Computed values

| Compound | Symmetry | System | experiment | Theory | Remark | Electron-phonon coupling constant λ | Electrons' mean free path at 300 K [nm] |
|---|---|---|---|---|---|---|---|
| ZrNbMoCu | #216 | - | - | r2SCAN | - | 0.602 | 3.447 |
| Y2RhAuAl4 | #38 | - | - | r2SCAN | - | 0.336 | 7.546 |
| MoWAl | #42 | - | - | r2SCAN | - | 1.002 | 2.751 |
| Ta2TiMoP4 | #25 | - | - | PBEsol | doubtful | 0.101 | 20.11 |
| Ta3Mo | Cmmm | - | - | r2SCAN | - | 0.646 | 5.133 |
| WV3N4 | #35 | - | - | r2SCAN | - | 0.133 | 16.61 |
| WIr2 | #63 | with the lattice vectors of WNi2 | - | r2SCAN | - | 0.302 | 11.36 |
| Zr6CuAg | #200 | - | - | r2SCAN | - | 1.156 | 1.649 |
| CaYIr4 | #216 | - | - | r2SCAN | doubtful | 1.805 | 1.340 |
| WC-type niobium nitride | #187 | -3% (10-10) biaxial strain | unstrained NbN (Fm-3m): electron–phonon coupling constant = 0.906 (by McMillan's formula) | r2SCAN | doubtful | 0.094 | 27.98 |
| Ti4Mo3Ir | #47 | - | - | r2SCAN | - | 0.974 | 2.825 |
| W2Ru2CN | Pm | - | - | r2SCAN | - | 0.510 | 3.218 |
| IrPt3 | #47 | - | - | r2SCAN | - | 0.638 | 3.562 |
| VW2CN2 | Amm2 | on the lattice of NbW2CN2 | - | PBEsol | - | 0.422 | 5.778 |
| VTiSiGe3 | #5 | - | - | r2SCAN | - | 0.243 | 11.35 |
| MoCu2 | Fd-3m | - | - | PBEsol | - | 0.390 | 3.912 |